U5Mo10B24 (Pmmn): calculated and measured properties

### Volume
| source | value | notes |
|---|---|---|
| r²SCAN | 10.5 Å³/atom | calculated |
| experiment | 10.43 Å³/atom | diffraction |